According to GLLB-SC, Ca2NF (P-3m1) (remark: doubtful) has a directionally averaged hole effective mass (harmonic mean) of 1.939 m0. At the PBEsol level, MnTe (Fm-3m) (remark: not the ground state) shows a net spin moment of 2.10 Bohr magnetons per atom. According to PET-OMAD-S (machine-learned potential), CdZn2Se3 (P3m1) has a C44 of 19.35 GPa, a VRH Poisson's ratio of 0.327, a polycrystalline P-wave velocity of 3.982 km/s, a transverse elastic wave velocity in the polycrystal of 2.021 km/s and a Debye temperature from elastic constants of 233.1 K. At the LDA level, CuZnCr4O8 (I-4m2) shows a net spin moment of 0.00 Bohr magnetons per atom. According to rVV10, B3N2As (P6_3/mmc) has a Hill shear modulus of 31.30 GPa, an aggregate Young's modulus Y (VRH) of 84.14 GPa, a C11 of 404.5 GPa, a C12 of 256.5 GPa, a C13 of 0.42 GPa and a C33 of 31.96 GPa. According to rev-vdW-DF2, WHfTe4 (P3m1) (under an applied pressure of 4 GPa) has a calculated energy band gap of 0.00 eV. According to EAM (force field), PtCuAl4 (I422) has a mean atomic volume of 16.2 A^3/atom. According to LDA, ordered AlTe0.5Se0.5 (P-6m2) has a conduction-band effective mass of 0.55 m0. At the PBEsol level, MgSn3Zn2O6 (P3m1) shows a conduction-band effective mass of 0.64 m0. At the r2SCAN level, V2H (C2/m) (+3% biaxial strain in the (001) plane) shows an electronic DOS in a window of about ±0.2 eV centered on the Fermi energy of 0.655 states/eV per atom and an average electron speed at the Fermi level of 3.615 10⁵ m/s. According to PBE, YAl3N4 (Pm-3m) (in the YSc3N4 lattice) has a calculated energy band gap of 0.50 eV. According to PBEsol, NdGa3 (Pm-3m) (-1.6% biaxial strain in the (001) plane) has a calculated energy band gap of 0.00 eV. At the WC level, ordered Al1.5Ga0.5O3 (R3) shows a mean atomic volume of 9.0 A^3/atom. According to MACE-MPA-0 (machine-learned potential), ordered CdS0.2Se0.8 (R3m) has a mean atomic volume of 29.4 A^3/atom. At the PBE0@PBE level, cotunnite-type CdF2 (in the CaF2 lattice) shows a calculated lowest direct band-gap energy E_dir of 5.610 eV. When unstrained CdF2 (Fm-3m) is measured, the smallest direct gap is 8.4 eV. According to r2SCAN, rock-salt PbSe (Fm-3m) (-2% biaxial strain in the (001) plane) has a min. optical phonon freq. at Γ (imag. as negative) of 20.06 cm⁻¹.